Computed values

crystal  symmetry  case  functional  remark  result  experiment
Ag<sub>2</sub>CuAlSe<sub>4</sub> (silver copper aluminum selenide)  I-4  Se<sub>Ag</sub> (q = 0) defect (site 1 of 2), vs. pure elements, 32 atoms/cell  r²SCAN+D3(BJ)-ATM  doubtful: it includes the strain energy of another functional's geometry  formation energy 1.0 eV  -
AlGeTe<sub>3</sub>  -  V<sub>Al</sub> (q = 0) defect in a sheet, vs. pure elements, 40 atoms/cell  LDA  doubtful: it includes the strain energy of another functional's geometry  formation energy 3.6 eV  -
MgHgI<sub>2</sub> (magnesium mercury iodide)  -  (11-20) surface slab, ≈8-Å-thick layer, indices in the ordered crystal's lattice basis  HSE06+D3(BJ)  -  calculated band gap 2.5 eV  -
HfTi<sub>2</sub>Ga<sub>2</sub> intermetallic  P4/mbm  (100) face, film thickness 7.2 Å  r2SCAN  -  work function 4.0 eV  -
MgNi<sub>2</sub>Cu<sub>3</sub> intermetallic  R-3m  -  r²SCAN+rVV10  -  formation energy 0.0 eV/atom  -
Zr<sub>2</sub>TaS<sub>6</sub> (zirconium tantalum sulfide)  -  V<sub>S</sub> (q = 0) defect (next to 2 Ta and 1 Zr) in a sheet, cell size N<sub>atoms</sub> = 27  mBEEF  doubtful  density of states within about 0.4 eV of the Fermi level 0.327 states/eV per atom  -
Fe<sub>3</sub>Ge (iron germanide)  Fm-3m  -  TM  -  density of states within about 0.4 eV of the Fermi level 0.834 states/eV per atom; spin polarisation near the Fermi level -8.44 %; largest spin moment on one atom 2.514 μB  Fe3Ge (Pm-3m): ordered moment = 2.2 μB (for Fe, magnetization and Mossbauer spectroscopy)
(010)-oriented laurionite-type HPbOI surface  -  film thickness 6.3 Å  HSE06  -  electron affinity 2.2 eV  -
Cd<sub>3</sub>Zn<sub>5</sub>Te<sub>8</sub> (cadmium zinc telluride)  R3m  V<sub>Te</sub> (q = 0) defect (site 2 of 8), cell size N<sub>atoms</sub> = 48  r2SCAN  -  calculated widest gap near the Fermi level 1.151 eV; calculated gap between filled and empty levels 1.151 eV  -
awaruite (FeNi<sub>3</sub>)  -  Ga<sub>Fe</sub> defect, sublattice concentration 1/8  r2SCAN  -  substitution energy -0.6 eV  -
L12 Fe3Ni  Pm-3m  -  r2SCAN  -  density of states within about 0.4 eV of the Fermi level 0.913 states/eV per atom; spin polarisation near the Fermi level -72.33 %; largest spin moment on one atom 2.882 μB  -
ZnCu<sub>2</sub>SiS<sub>2</sub>Te<sub>2</sub>  C2  Sb<sub>Te</sub> defect, sublattice concentration 1/8  HSE06  -  calculated widest gap near the Fermi level 1.226 eV; calculated gap between filled and empty levels 0.000 eV  -
InAsF<sub>6</sub>  R-3  -  r²SCAN+SOC  -  calculated smallest direct gap 4.160 eV  -
Sc<sub>2</sub>Cu<sub>2</sub>Sn intermetallic  Cmmm  (100) face, film thickness 8.3 Å  r²SCAN+SOC  -  surface energy 1.7 J/m2  -
Bi<sub>4</sub>As<sub>3</sub> (bismuth arsenide)  R-3m  C<sub>i</sub> (q = 0) defect, cell size N<sub>atoms</sub> = 28  r²SCAN+D4+SOC  -  density of states within about 0.4 eV of the Fermi level 0.442 states/eV per atom  -
Pb4CdS5  Immm  -  HISS  -  calculated band gap 1.2 eV  -
CsO<sub>4</sub>Br  I4<sub>1</sub>/amd  V<sub>Br</sub> (q = 0) defect, cell size N<sub>atoms</sub> = 24  r²SCAN+SOC  -  calculated widest gap near the Fermi level 2.080 eV; calculated gap between filled and empty levels 0.666 eV  -
CrPd4  I4/m  (110) surface, 4.3 Å film  r²SCAN+SOC  not the ground state  density of states within about 0.2 eV of the Fermi level 1.010 states/eV per atom; largest spin moment on one atom 3.491 μB; largest orbital moment on one atom, in size 0.050 μB  -
SrMg<sub>2</sub>Rh intermetallic  R3m  Rh<sub>Mg</sub> (q = 0) defect (site 2 of 2), cell size N<sub>atoms</sub> = 32  PBEsol  -  density of states within about 0.4 eV of the Fermi level 0.576 states/eV per atom  -
(010)-oriented WSi<sub>2</sub>C<sub>3</sub> surface  Imm2  film thickness 4.8 Å  SevenNet-0 (machine-learned potential)  -  surface energy 1.8 J/m2  -
Rh<sub>5</sub>NiAl<sub>4</sub> intermetallic  P4/mmm  -  PBEsol  -  formation energy -0.8 eV/atom  -
Sr<sub>2</sub>SiO<sub>4</sub> (distrontium silicate)  Fddd  -  r2SCAN  -  mean electron effective mass 0.43 m_e  -
CaRu<sub>2</sub>Zn<sub>2</sub>B (calcium ruthenium zinc boride)  P4/mmm  Au<sub>Ru</sub> defect, sublattice concentration 1/8  r2SCAN  -  density of states within about 0.4 eV of the Fermi level 0.469 states/eV per atom  -
SrMgAuAg intermetallic  R3m  -  r2SCAN  -  volume 25 Å³/atom  -